{"compound": "Ba₃HfTi₂O₉", "space_group": "Pmm2, No. 25", "method": "r2SCAN meta-GGA", "remark": "doubtful", "reciprocal of the direction-averaged inverse hole effective mass [mₑ]": 1.304}
{"compound": "CaSO₄", "space_group": "F-43m, No. 216", "system": "+1% axial strain in the [111] direction", "method": "r2SCAN meta-GGA", "me* [mₑ]": 0.71}
{"compound": "WSiC2", "space_group": "P3m1", "method": "TPSS", "density of states N(E) averaged over approximately EF ± 0.2 eV [states/eV per atom]": 0.335}
{"compound": "ordered Cs₀.₅Li₀.₅PbCl₃", "space_group": "P4/mmm, No. 123", "system": "under 4.5 GPa", "method": "DFT-LDA", "me* [mₑ]": 0.31}
{"compound": "ordered Sn₀.₆Ge₀.₃Si₀.₁", "space_group": "R3m, No. 160", "system": "under biaxial strain of -0.8% in the (0001) plane", "method": "DFT (PBE)", "density of states N(E) averaged over approximately EF ± 0.2 eV [states/eV per atom]": 0.153, "strain energy [meV per atom]": 1.257, "mean in-plane normal stress in the tension-positive convention [GPa]": -0.735}
{"compound": "HfWVC₃", "space_group": "P-3m1, No. 164", "system": "under 5 GPa", "method": "DFT (PBE)", "lowest optical phonon frequency at Γ (imaginary shown as negative) [cm-1]": 44.34}
{"compound": "ordered Ba₀.₅Sr₀.₅RuO₃", "space_group": "Fm-3m, No. 225", "method": "r2SCAN meta-GGA", "remark": "doubtful: it includes the strain energy of another functional's geometry", "formation energy from the elements [eV/atom]": -2.04}
{"compound": "Ga3AlN4", "space_group": "Cm", "system": "+3% biaxial strain in the (100) plane", "method": "HSE06@PBE", "theoretical electronic band gap [eV]": 3.00, "expt.": "Al0.25Ga0.75N (alloy): optical gap 4.2 eV (film, nanostructure, 10 K, approximate absorption edge, waveguide layer in GaN quantum dot heterostructure, photoluminescence excitation)"}
{"compound": "wurtzite LaN", "space_group": "P63mc", "method": "r²SCAN+SOC", "atomic volume [Å³/atom]": 21.9, "expt.": "LaN (Fm-3m): volume 18.62 Å³/atom (diffraction)"}
{"compound": "ordered In₀.₅Al₀.₅As₀.₅Sb₀.₅", "space_group": "Pmm2, No. 25", "system": "at the lattice parameters of InGaAsSb", "method": "PBE+D4", "modulus of rigidity (Hill average) [GPa]": 27.35, "VRH-averaged elastic modulus E [GPa]": 69.92}
{"compound": "NaAg₄I₅", "space_group": "C2/m, No. 12", "method": "DFT (PBE)", "mean I-site bond distance (CN = 6) [Å]": 3.114}
{"compound": "L12 PtNi3", "space_group": "Pm-3m", "method": "DFT (PBEsol)", "density of states N(E) averaged over approximately EF ± 0.2 eV [states/eV per atom]": 1.647, "mean Fermi velocity ⟨vF⟩ [10⁵ m/s]": 2.530, "near-EF spin polarization [%]": -67.50, "maximum site-projected spin moment [Bohr magnetons]": 0.762}
{"compound": "AgCu₂Sb", "space_group": "R-3m, No. 166", "system": "under 4.5 GPa", "method": "r2SCAN meta-GGA", "density of states N(E) averaged over approximately EF ± 0.2 eV [states/eV per atom]": 0.287}
{"compound": "ordered Ba₀.₅Sr₀.₅TiO₃", "space_group": "R3m, No. 160", "method": "DFT (PBE)", "formation energy from the elements [eV/atom]": -3.09}
{"compound": "AlPO₄", "space_group": "P2₁, No. 4", "system": "under biaxial strain of +3% in the (010) plane", "method": "PBE+D4", "theoretical electronic band gap [eV]": 5.36, "expt.": "unstrained AlPO4 (phase not stated): optical gap 8.1 eV"}
{"compound": "ordered Mg₀.₂₅Hg₀.₃₇₅Zn₀.₃₇₅S", "space_group": "P3m1, No. 156", "system": "under biaxial strain of -2% in the (0001) plane", "method": "DFT (PBE)", "out-of-plane strain normal to (0001) [%]": 1.510}
{"compound": "WCrO₆", "space_group": "P4/mmm, No. 123", "system": "under biaxial strain of -2% in the (001) plane", "method": "r2SCAN meta-GGA", "net magnetization [μB per atom]": 0.02}
{"compound": "BiSbSeTe2", "space_group": "R3m", "system": "+3.6% biaxial strain in the (0001) plane, other dimensions held", "method": "PBE+D3(BJ)", "lowest optical phonon frequency at Γ (imaginary shown as negative) [cm-1]": 39.29}
{"compound": "ordered Mg₀.₄Zn₀.₆S₀.₈Se₀.₂", "space_group": "R3m, No. 160", "method": "SevenNet-0 (machine-learned potential)", "formation energy from the elements [eV/atom]": -1.00}
{"compound": "GaBNSb", "space_group": "R3m", "method": "PET-MAD-S 1.6 (machine-learned potential)", "atomic volume [Å³/atom]": 15.2}
{"compound": "PtPbSeTe", "space_group": "P4/mmm, No. 123", "method": "DFT (PBEsol)", "density of states N(E) averaged over approximately EF ± 0.2 eV [states/eV per atom]": 0.413, "mean Fermi velocity ⟨vF⟩ [10⁵ m/s]": 9.635}
{"compound": "FeZnAsCl", "space_group": "Cm", "system": "-2.4% biaxial strain in the (001) plane", "method": "PBE+D3(BJ)", "remark": "doubtful", "density of states N(E) averaged over approximately EF ± 0.4 eV [states/eV per atom]": 0.709}
{"compound": "ThAl", "space_group": "Cmcm, No. 63", "method": "r²SCAN+rVV10", "formation energy from the elements [eV/atom]": -0.36}
{"compound": "PbFCl-type BaFI", "system": "+0.8% axial strain in the [100] direction", "method": "HSE06@PBE", "theoretical electronic band gap [eV]": 4.81}
{"compound": "ordered Ge₀.₅Si₀.₅O₂", "space_group": "C2, No. 5", "system": "under biaxial strain of +2% in the (010) plane", "method": "DFT (PBE)", "unit cell dimension a [Å]": 9.176, "unit cell dimension b [Å]": 5.078, "c [Å]": 8.660, "crystallographic density Dx [g cm⁻³]": 2.711, "mean nearest-neighbour (NN) spacing [Å]": 1.684, "shortest bond length from O to its first coordination sphere [Å]": 1.623}
{"compound": "BaCuF₄", "space_group": "Cmc2₁, No. 36", "system": "-3% axial strain in the [001] direction", "method": "DFT-LDA", "theoretical electronic band gap [eV]": 0.00}
{"compound": "10H-ZnS", "method": "DFT (PBE)", "theoretical smallest valence-to-conduction band gap at the same k-point [eV]": 2.025, "expt.": "ZnS (zinc blende, F-43m): band gap 3.7 eV"}
{"compound": "blue gold (AuIn₂)", "method": "DFT (PBEsol)", "atomic volume [Å³/atom]": 23.3, "expt.": "volume 22.91 Å³/atom (diffraction)"}
{"compound": "ZrWC2", "space_group": "P-6m2", "system": "+2% biaxial strain in the (0001) plane, other dimensions held", "method": "DFT (PBEsol)", "theoretical electronic band gap [eV]": 0.00}
{"compound": "ScGa2N3", "space_group": "Imm2", "method": "rVV10", "theoretical smallest valence-to-conduction band gap at the same k-point [eV]": 2.603}
{"compound": "Pd3Nb2Se8", "space_group": "Pbam", "system": "-2.4% biaxial strain in the (010) plane", "method": "DFT (PBE)", "me* [mₑ]": 0.45}
{"compound": "ordered Ta₀.₅Nb₀.₅C", "space_group": "P-6, No. 174", "system": "under 2 GPa", "method": "DFT (PBE)", "dilatation ΔV/V [%]": -0.792}